Al2SeS, sheet / PBE0@PBE / theoretical band-gap energy 3.24 eV
orthorhombic Al3AsIn3P5 [No. 25] / HSE06@PBE / theoretical band-gap energy 1.92 eV
tetragonal InLiMg6O8 [No. 123] / GGA-PBEsol / theoretical band-gap energy 2.19 eV
tetragonal HfO8Si2Ti [No. 119], on the lattice of HfZrSi2O8 / GGA-PBEsol / theoretical band-gap energy 2.19 eV
cubic Al3GaP4 [No. 215], -0.8% biaxial strain in the (111) plane / HSE06@PBE / theoretical band-gap energy 2.27 eV
tetragonal Ga2InN4Y [No. 111] / LDA / theoretical band-gap energy 0.99 eV
tetragonal CaO3Ti [No. 99] / GGA-PBE / theoretical band-gap energy 2.30 eV [observed: CaO3Ti (perovskite, Pnma): band gap 3.56 eV]
cubic Ge7Si [No. 215] / HSE / theoretical band-gap energy 0.80 eV
monoclinic HfNiSi4Ti2 [No. 6], -1% uniaxial strain along [001] / GGA-PBEsol / theoretical band-gap energy 0.00 eV
T2-Al2C2Mg / HSE06@PBE / theoretical band-gap energy 2.46 eV
IInTe, 2D slab, +1.5% uniaxial strain along a shortest lattice vector / HSE06@PBE / theoretical band-gap energy 2.69 eV
cubic Hf2Pd [No. 225], on the lattice of PdAl2 / rev-vdW-DF2 / theoretical band-gap energy 0.00 eV
rhombohedral Pb2STe [No. 166] / GGA-PBEsol / theoretical band-gap energy 0.39 eV
orthorhombic AsLaO4 [No. 36], on the lattice of LaTaO4 / RPBE / theoretical band-gap energy 2.50 eV
perovskite BaS3Zr [No. 62], +1.5% biaxial strain in the (010) plane / GGA-PBEsol / theoretical band-gap energy 0.94 eV [observed: unstrained BaS3Zr (distorted perovskite, Pnma): band gap 1.81 eV (ceramic, 300 K, photoluminescence)]
hexagonal HgSe [No. 194] / HSE / theoretical band-gap energy 0.00 eV [observed: HgSe (F-43m): band gap 0.0 eV (zero-gap material)]
trigonal GaIn3Se3Te [No. 156], +2.4% biaxial strain in the (0001) plane / HSE06@PBE (remark: doubtful: the gap is so narrow that the bands may be crossed or inverted) / theoretical band-gap energy 0.06 eV
trigonal AlInN2 [No. 156] / HSE06@PBE / theoretical band-gap energy 1.64 eV [observed: Al0.5In0.5N (alloy, wurtzite, P63mc): optical gap 2.56 eV (film, sputtered on sapphire, degenerate n-type 10^20-10^21 cm-3, Burstein-Moss shifted)]
In2AlSb3 [P3m1] / LAK / theoretical band-gap energy 0.40 eV
trigonal C4VZr5 [No. 164] / LAK / theoretical band-gap energy 0.00 eV
beta-MnNi, on the lattice of NiGa / GGA-PBE / theoretical band-gap energy 0.00 eV [observed: unstrained MnNi (L1_0, P4/mmm): band gap 0 eV (a metal, no gap)]
tetragonal O3PbZr [No. 99] / AM05 / theoretical band-gap energy 2.19 eV
monoclinic O2Si [No. 5], +2% biaxial strain in the (001) plane, other dimensions held / GGA-PBE / theoretical band-gap energy 5.43 eV [observed: unstrained O2Si (quartz, P3121): band gap 9.0 eV (approximate)]
monoclinic CGe3Sn4 [No. 6] / GGA-PBE / theoretical band-gap energy 0.00 eV
hexagonal Au5Rb [No. 191] / r²SCAN+D3(BJ) / theoretical band-gap energy 0.00 eV
cubic CdF3K [No. 221], on the lattice of KZnF3 / GW (G0W0@PBE) / theoretical band-gap energy 6.33 eV
trigonal PdPtSi [No. 156] / GGA-PBE / theoretical band-gap energy 0.00 eV
ZrVSi2 [Pmn21], +5.4% shear strain between [001] and [010] / LDA / theoretical band-gap energy 0.00 eV
Hf3ZrO8 [P-4m2], -1.6% biaxial strain in the (100) plane / PBE0@PBE / theoretical band-gap energy 6.95 eV
monoclinic CoNi3Pt2 [No. 8], +2.4% biaxial strain in the (100) plane, other dimensions held / GGA-PBEsol / theoretical band-gap energy 0.00 eV
orthorhombic Al4AsP3 [No. 38], +2% biaxial strain in the (001) plane, other dimensions held / HSE06@PBE (remark: doubtful: the step to a band edge, which was taken from another method's bands, may not hold here) / theoretical band-gap energy 2.15 eV
SnS2, sheet, +3% biaxial strain in its plane / HSE06@PBE / theoretical band-gap energy 2.47 eV